ScPd5Te(112) surface (P4/mmm, No. 123), slab: large; r2SCAN meta-GGA; O adsorption energy (r2SCAN): -0.05 eV; E_ads of CO (r2SCAN): -2.06 eV; difference in adsorption energy (O minus CO) at the r2SCAN level: 2.014 eV
Ca3CoScO6(05-54) surface (R-3c, No. 167), non-spin-polarized; r2SCAN meta-GGA; surface energy γ: 1.6 J/m2
TlFeO3 (Pnma); HSE06 (on a learned potential's structures, which DFT didn't relax again where its forces were small, with any size correction from that potential's own relaxations, and in HSE06's lattice); E_m(V_O) along the lowest-barrier path (HSE06): 0.44 eV
Co15GaB16 (Cm, No. 8); r2SCAN meta-GGA; enthalpy of formation: -0.2 eV per atom
Mo2Te3Se (P21/m); r2SCAN+rVV10; incompressibility: 41 GPa
Dy4HgSe2 (R-3m, No. 166); r2SCAN+rVV10; theoretical density: 9.16 g/cm3; energy relative to the most stable decomposition products: 90 meV per atom; density of states at the Fermi level: 0.43 per eV per atom
COF2 (P-42_1m, No. 113); r2SCAN+rVV10; theoretical density: 2.01 g/cm3; energy relative to the most stable decomposition products: 156 meV per atom; cohesive energy (E_coh): 4.72 eV per atom; vs measured: COF2 (phase not stated): density 1.388 g/cm³ (83 K)
Mg2CdTe3 (Cc, No. 9); DD-RSH-CAM with spin-orbit coupling; calculated bandgap: 3.0 eV
ScIn2 (Cmmm, No. 65); r2SCAN+rVV10; magnetic moment per atom: 0.0 μB/atom
In3SbTe3 (Cm, No. 8); HSE06 hybrid DFT; calculated smallest direct gap: 0.76 eV
Cu7MnCr8O32 (P-1, No. 2); r2SCAN+U; average sound velocity v_m: 3.36 km/s; maximum sound velocity over all directions: 7.70 km/s; speed of the slowest acoustic mode in its slowest direction: 2.71 km/s; Z_ac (polycrystalline): 23.6 MRayl; minimum lattice thermal conductivity at 300 K (Cahill model): 1.09 W m-1 K-1
MnNi6Al (Fm-3m, No. 225); r2SCAN meta-GGA; maximum atomic magnetic moment μ_max: 3.48 μB; μ_0M: 0.82 T; absolute spin polarisation at the Fermi level: 22 %; min(E_non-FM) − E_FM: 36 meV per magnetic atom; vs measured: Mn0.5Al0.5Ni3 (alloy, Pm-3m): saturation moment per atom 0.465 μB (Spontaneous magnetisation extrapolated to 0 K)
Cu2CdGeTe3Se (Cm, No. 8), Ta substituting for Cu; the study of a defect (r2SCAN+rVV10, along one configuration coordinate); FWHM of the defect emission band at 300 K: 0.14 eV
Ag2SnSe2S (Cmc21); r2SCAN+rVV10; average volume per atom: 26 A^3/atom
AgInW2O8 (P2/c, No. 13), N substituting for O; the study of a defect (r2SCAN, against HSE06's band edges, with one trapped carrier's self-interaction removed); formation energy of the defect with the Fermi level at mid-gap, under growth conditions that favour it: 3.52 eV
V3SiC (Cmcm, No. 63); r2SCAN+rVV10; enthalpy of formation: -0.6 eV per atom
Co3Pt7 (C2/m, No. 12); r2SCAN meta-GGA; maximum atomic magnetic moment μ_max: 2.27 μB; μ_0M: 0.72 T; absolute spin polarisation at the Fermi level: 25 %; min(E_non-FM) − E_FM: 30 meV per magnetic atom
MgB7 (Imma, No. 74); DFT (PBEsol); shear modulus μ: 188 GPa; Young's modulus: 423 GPa
LiZnI3 (Cmc21); the study of doping limits (r2SCAN+rVV10, against HSE06's band edges); n-type doping limit below the conduction band minimum: 1.55 eV; p-type Fermi-level pinning energy above the valence-band maximum: 0.52 eV
Zr3N2 (R-3m, No. 166); r2SCAN meta-GGA; enthalpy of formation: -1.6 eV per atom
Rb16K7Rh8SnCl48 (Cm, No. 8); HSEsol (remark: the magnetic order is undecided); magnetic moment per atom: 0.0 μB/atom
LaPd2Al2(113) surface (P4/nmm, No. 129); r2SCAN+rVV10; surface energy γ: 1.5 J/m2
Sb2SeS2 (Pnma, No. 62); HSE06 hybrid DFT; calculated bandgap: 0.7 eV; vs measured: Sb2SeS2 (alloy, Pnma): band gap 1.42 eV (film, optical transmission)
2H-LiTaS2; r2SCAN meta-GGA; theoretical density: 6.68 g/cm3; energy relative to the most stable decomposition products: -48 meV per atom; cohesive energy (E_coh): 5.31 eV per atom
GdTaO4 (P2/c); HSE06 hybrid DFT (remark: the magnetic order is undecided); magnetic moment per atom: 0.0 μB/atom; vs measured: GdTaO4 (C2/c): saturation moment per atom 1.147 μB (powder, saturating magnetisation at 2 K and 9 T)
Zr3Zn3N (Fd-3m, No. 227), neutral missing N atom, nitrogen-rich environment; DFT (PBEsol); energy of formation: 4.4 eV
BaBi2O6 (P-31m, No. 162), missing Bi atom; the study of a defect (r2SCAN, against HSE06's band edges); formation energy of the defect with the Fermi level at mid-gap, under growth conditions that favour it: 3.24 eV
GaTi8Nb8Sb7O48 (P1), (11-2) surface; r2SCAN meta-GGA; surface energy γ: 0.9 J/m2
PN9S(101) surface (P2_1/c, No. 14); r2SCAN+rVV10; surface energy γ: 0.1 J/m2
LuMnSn2 (Pbam); r2SCAN meta-GGA (remark: the magnetic order is undecided); magnetic moment per atom: 0.0 μB/atom
La2ZnPtO6 (P2_1/c, No. 14); a hybrid's calculation of manganese's light (HSE06 ΔSCF on r2SCAN+U's structure, scaled to measurement); photon energy of Mn(II) emission: 1.487 eV
Ag2ZnSiTe4 (I-42m, No. 121); r2SCAN+rVV10; average volume per atom: 29 A^3/atom